Ga4AsP3 (space group P-43m, no. 215) / HSE06 with spin-orbit coupling where it matters, averaged at 300 K, over all directions / ⟨mh*⟩ (HSE06) 0.45 m_e
Ag2MgSnTe4 (space group I-4), carriers: holes / HSE06 with spin-orbit coupling where it matters, averaged at 300 K, over all directions / ⟨mh*⟩ (HSE06) 0.50 m_e
wurtzite-stannite Cu2ZnGeS4 / HSE06 with spin-orbit coupling where it matters, averaged at 300 K, over all directions / ⟨mh*⟩ (HSE06) 0.84 m_e
CdAsP (space group Pna21, no. 33), carriers: holes / HSE06 with spin-orbit coupling where it matters, averaged at 300 K, over all directions / ⟨mh*⟩ (HSE06) 0.48 m_e
Ga7AlSb8 (space group F-43m, no. 216) / HSE06 with spin-orbit coupling where it matters, averaged at 300 K, over all directions / ⟨mh*⟩ (HSE06) 0.29 m_e
WZ InP / HSE06 with spin-orbit coupling where it matters, averaged at 300 K, over all directions / ⟨mh*⟩ (HSE06) 0.75 m_e [experiment: InP (P63mc): hole mass = 0.25 m_e (nanostructure, in the basal plane, magneto-photoluminescence up to 29 T)]
PbDyCuSe3 (space group Pnma, no. 62) / HSE06 with spin-orbit coupling where it matters, averaged at 300 K, over all directions (remark: without spin-orbit coupling) / ⟨mh*⟩ (HSE06) 1.04 m_e
stannite CuZn2InS4 (space group I-42m, no. 121) / HSE06 with spin-orbit coupling where it matters, averaged at 300 K, over all directions / ⟨mh*⟩ (HSE06) 0.85 m_e
Zn3TeS2 (space group Cc, no. 9) / HSE06 with spin-orbit coupling where it matters, averaged at 300 K, over all directions / ⟨mh*⟩ (HSE06) 0.62 m_e
HgCd2Te3 (space group Cc, no. 9) / HSE06 with spin-orbit coupling where it matters, averaged at 300 K, over all directions / ⟨mh*⟩ (HSE06) 0.48 m_e
CaCd2P2 (space group P-3m1, no. 164) / HSE06 with spin-orbit coupling where it matters, averaged at 300 K, over all directions / ⟨mh*⟩ (HSE06) 0.57 m_e
Mg2Cd3Se5 (space group I-4m2, no. 119) / HSE06 with spin-orbit coupling where it matters, averaged at 300 K, over all directions / ⟨mh*⟩ (HSE06) 0.99 m_e